Crystal; Space group; Functional; Bulk modulus [GPa]; experiment
Sc3InAlGaN6; Cm, No. 8; MACE-MPA-0 (machine-learned potential); 196; -
InGa2Al3As2P4; Cm, No. 8; PBEsol; 77; -
MnVCS; P3m1, No. 156; PET-OMat-S (machine-learned potential); 176; -
ordered In0.8Al0.2As; Cm, No. 8; PET-OMat-S (machine-learned potential); 51; -
yttrium orthoniobate; P2/c, No. 13; MACE-MPA-0 (machine-learned potential); 143; -
ordered Hf0.25Ti0.75Si2; Amm2, No. 38; PET-MAD-S 1.6 (machine-learned potential); 132; -
TiInO3; R3c, No. 161; MACE-MPA-0 (machine-learned potential); 157; -
Pb3SiGe4; P-43m, No. 215; PBE; 42; -
ordered Ba0.5Sr0.5ZrO3; I-42m, No. 121; rigid-ion Morse (force field); 158; -
rock-salt hafnium(IV) carbide; Fm-3m, No. 225; SevenNet-0 (machine-learned potential); 257; bulk modulus 242 GPa (room-temperature experiment of Brown et al. 1966)
GaAlO3; R32, No. 155; MACE-MPA-0 (machine-learned potential); 223; -
BiSbSe3; R3m, No. 160; SevenNet-l3i5+D3(BJ) (machine-learned potential); 39; -
In3Al2GaN6; P31m; r²SCAN; 165; -
CoNiCu; P3m1, No. 156; PET-OMat-S (machine-learned potential); 177; -
Fe5Ni; Cmmm, No. 65; MACE-MPA-0 (machine-learned potential); 181; -
InAlNSb; P3m1, No. 156; PBEsol; 71; -
Pb2SnSiO6; R-3; SevenNet-0 (machine-learned potential); 177; -
ordered Al0.6Ga0.4P0.8Sb0.2; Cm, No. 8; PET-MAD-S 1.6 (machine-learned potential); 72; -
SrCa2La; P4/mmm; PET-OMAD-S (machine-learned potential); 18; -
CuAg3; Pm-3m, No. 221; EAM (force field); 119; -
BaCd3O4; Pm-3m, No. 221; PBE; 96; -
ordered Ta0.5Nb1.5Mo; P-3m1, No. 164; PET-OMat-S (machine-learned potential); 199; -
Nb3CN2; P6322, No. 182; PET-OMAD-S (machine-learned potential); 299; -
ordered RuNiSn0.5Ge0.5Si; Pm, No. 6; PBE; 156; -
AISe; P3m1, No. 156; MACE-MPA-0 (machine-learned potential); 41; AgInSe2 (chalcopyrite, I-42d): bulk modulus 42 GPa
SnGe2Si21; Cmm2, No. 35; GFN1-xTB (tight binding); 77; -
Co3PtGeSi3; R3, No. 146; MACE-MPA-0 (machine-learned potential); 208; -
MnZnF2Cl2; Cmmm, No. 65; PBEsol; 77; -
SnSi2Ge3; P3m1; PET-OMAD-S (machine-learned potential); 64; -
ordered Hf0.25Zr0.75O2; P1, No. 1; MACE-MPA-0+D3(BJ) (machine-learned potential); 210; -
ordered Al0.4In0.2Ga0.4P0.6As0.4; Cm, No. 8; PET-OMat-S (machine-learned potential); 68; -
Li8Cd4SnPd3; Pm-3m, No. 221; MACE-MPA-0 (machine-learned potential); 43; -